Formula	Symmetry	System	Method	Remark	Result	lab value
hexagonal Ge₃Hf₃N₈	P6̄	-2% biaxial strain in the (0001) plane	DFT (PBE)	-	CBM effective mass 0.32 m0	-
monoclinic Ga₆P₅As	Cm	-	DFT (r2SCAN)	-	average volume per atom 20.6 A^3/atom	-
trigonal Ga₃Al₃As₅Sb	P3m1	-1% biaxial strain in the (0001) plane	GFN1-xTB (tight binding)	-	softest optical mode frequency at q = 0 (negative if unstable) 22.44 cm-1	-
MoRu2Co	P-6m2	-	MACE-MPA-0 (machine-learned potential)	-	formation energy from the elements 0.11 eV atom⁻¹	-
hexagonal WSeTe	P6̄m2	-0.75% biaxial strain in the (0001) plane	r²SCANh	-	computed E_g 1.25 eV	-
hexagonal WMo₃N₄	P6̄m2	-	PET-MAD-S 1.6 (machine-learned potential)	-	second-order elastic constant C44 174.7 GPa	-
hexagonal B₂NP	P6̄m2	-	PBE+D3(BJ)	without LO-TO splitting	top zone-centre optical mode 1339 cm-1	-
CoFe2O4	F-43m	-	DFT (PBE)	-	average volume per atom 10.5 A^3/atom	-
rhombohedral Al₄HfZrC₅	R3m	-	DFT (PBE)	-	average volume per atom 12.0 A^3/atom	-
rhombohedral CdZnTe₂	R3m	-2.4% biaxial strain in the (0001) plane	HSE06@PBE	-	computed E_g 1.34 eV	-
tetragonal SnHfO₂S	P4/mmm	-	AM05	-	computed E_g 0.66 eV	-
tetragonal silver iodide	-	+3% biaxial strain in the (001) plane	PBE+D3	-	computed E_g 1.32 eV	unstrained AgI (phase not stated): band gap = 2.8 eV (direct)
tetragonal RbCs₃BrICl₂	P4/mmm	-	DFT (PBEsol)	-	CBM effective mass 0.39 m0	-
ZrTiN2	P4/mmm	-0.8% biaxial strain in the (001) plane	DFT (PBEsol)	-	softest optical mode frequency at q = 0 (negative if unstable) 229.0 cm-1	-
Ge4S2SeTe	Pm	+2% biaxial strain in the (001) plane	DFT-LDA	-	computed lowest direct bandgap 0.579 eV	-
HfSnS3Se	P3m1	-	rev-vdW-DF2	-	average volume per atom 23.3 A^3/atom	-
In4AlN2As3	C2	-	PET-MAD-S 1.6 (machine-learned potential)	-	bulk modulus K 84 GPa	-
SnO	F-43m	-	optB88-vdW	-	average volume per atom 21.4 A^3/atom	SnO (P4/nmm): volume = 17.46 Å³/atom (diffraction)
orthorhombic MnCoNi₂	Pmmm	-	DFT (PBEsol)	-	formation energy from the elements 0.00 eV atom⁻¹	-
Ta4Si3	R3m	-	DFT (r2SCAN)	-	mean density of states in a window of roughly ±0.2 eV centred on E_F 0.554 states/eV per atom	-
monoclinic Cu₂NiSn	Pm	+1% uniaxial strain along [100], other dimensions held	DFT (PBEsol)	-	mean nearest-neighbor separation 2.585 Å; min. Cu–1NN distance 2.545 Å; longest Cu–neighbour distance in the first coordination sphere 2.894 Å	-
elpasolite Rb₂KInF₆	-	-	DFT (PBEsol)	-	computed lowest direct bandgap 5.463 eV	-
Hg2HfZrSi2	P-3m1	-	DFT (PBE)	-	formation energy from the elements 0.04 eV atom⁻¹	-
orthorhombic WRe₃O₁₂	Pmm2	-	r²SCAN+rVV10	doubtful: it includes the strain energy of another functional's geometry	formation energy from the elements -1.71 eV atom⁻¹	-
In2GaAlS5O	Cm	-	optB88-vdW	-	m_h* (harmonic average over directions) 1.203 m0	-
α-silicon nitride	P31c	+0.8% biaxial strain in the (10-10) plane	DFT (PBE)	doubtful	m_h* (harmonic average over directions) 1.458 m0	-
Cd6ZnS7	Cm	-	Stillinger-Weber (force field)	-	bulk modulus K 62 GPa	-
trigonal AuCuSn₂	P3̄m1	-	PET-MAD-S 1.6 (machine-learned potential)	-	second-order elastic constant C44 30.79 GPa	-
MgPbO₂	-	two-dimensional structure, -3% biaxial strain in its plane	rSCAN	doubtful	ionization energy 4.11 eV	-
monoclinic Ta₂W₂Mo₃	C2/m	-2.4% biaxial strain in the (001) plane	DFT (PBEsol)	-	mean density of states in a window of roughly ±0.2 eV centred on E_F 0.465 states/eV per atom; energy relative to the unstrained structure 23.73 meV/atom; half-trace of the in-plane stress tensor (compression negative) -9.759 GPa	-
orthorhombic SnNbGe₂	Pmm2	-	DFT (PBEsol)	without LO-TO splitting	top zone-centre optical mode 283 cm-1	-
rhombohedral In₂AsSb	R3m	-1% uniaxial strain along [1-100]	DFT (PBEsol)	-	lattice parameter a 4.435 Å; c lattice constant 43.78 Å; density ρ 5.655 g/cm³; mean nearest-neighbor separation 2.696 Å; min. In–1NN distance 2.632 Å; longest In–neighbour distance in the first coordination sphere 2.828 Å	-